Formula & Space group & System & Theory & Remark & Result & experimental value \\
\hline
L21 Cu₂TiAl & - & - & r2SCAN, from the Fermi surface & - & direction-averaged plasma frequency 4.88 eV & - \\
NaAsTe2 & R-3m & temperature: 300 & PET-OMAD, anharmonic (SCPH), static frequency at 300 K (on a structure that the potential relaxed and DFT didn't) & - & static ω(Γ) of the lowest optical branch at T = 300 K (SCPH, MLIP) 80 cm-1 & - \\
In₂N & P3m1, no. 156 & - & a learned potential, which relaxed it where DFT didn't & - & MLIP-optimized volume 19.14 A^3/atom; formation energy after relaxation with a machine-learned potential only 0.055 eV/atom; ΔE_hull from MLFF-only structural relaxation 80 meV per atom & - \\
Sc₃P & Pnma, no. 62 & - & a learned potential, Reuss's bound at 300 K, on a structure that the potential relaxed and DFT didn't & - & Reuss bulk modulus at 300 K from a machine-learning interatomic potential 76.6 GPa & - \\
TlSr₂SbO₆ & R3̄, no. 148 & - & DD-r2SCANH with spin-orbit coupling & - & difference between the lowest direct and fundamental band gaps (E_dir − Eg) in DD-r2SCANH 0.00 eV & - \\
VCuBe₄ & P3̄m1, no. 164 & - & DFT-r2SCAN & - & E_f -0.18 eV/atom & - \\
LiNb₂S₄ & P3̄m1, no. 164 & - & DFT-r2SCAN & - & mass per unit volume 4.29 g cm⁻³; E_hull (compound itself excluded from the hull) 29 meV per atom; atomisation energy per atom 5.14 eV/atom; total density of states (TDOS) at EF 0.40 per eV per atom & - \\
Tl₂WO₃F₂ & Pmm2, no. 25 & - & DFT-r2SCAN & - & mass per unit volume 7.08 g cm⁻³; atomisation energy per atom 4.92 eV/atom & - \\
BaTaO2N & P31 & - & DFT-r2SCAN & - & mass per unit volume 8.67 g cm⁻³; E_hull (compound itself excluded from the hull) -44 meV per atom; atomisation energy per atom 6.75 eV/atom & - \\
MgBe₂Cl₆ & C2/m, no. 12 & - & r2SCAN+rVV10 & without LO-TO splitting & ω_max(Γ) 629 cm-1 & - \\
SrZrPt & F4̄3m, no. 216 & - & r2SCAN, from the optical spectrum & - & conduction-electron plasma energy 4.24 eV & - \\
rock-salt SrO & - & temperature: 300 & PET-MAD, anharmonic (SCPH), static frequency at 300 K (on a structure that the potential relaxed and DFT didn't) & - & static ω(Γ) of the lowest optical branch at T = 300 K (SCPH, MLIP) 209 cm-1 & - \\
SbOBr & P2₁, no. 4 & - & DFT-HSE06 & - & calculated minimum vertical gap between the valence and conduction bands 3.94 eV & - \\
NaCa₃N & R3m, no. 160 & - & DFT-PBEsol & - & ρ(300 K) 10.9 μΩ·cm & - \\
MgRu₂Si₂ & I4/mmm, no. 139 & - & DFT-r2SCAN & - & magnetic moment per atom 0.00 μB per atom & - \\
BaNiS₂ & P4/nmm, no. 129 & - & DFT-PBEsol & - & volume per atom 20.6 A^3/atom & volume = 21.82 Å³/atom (diffraction) \\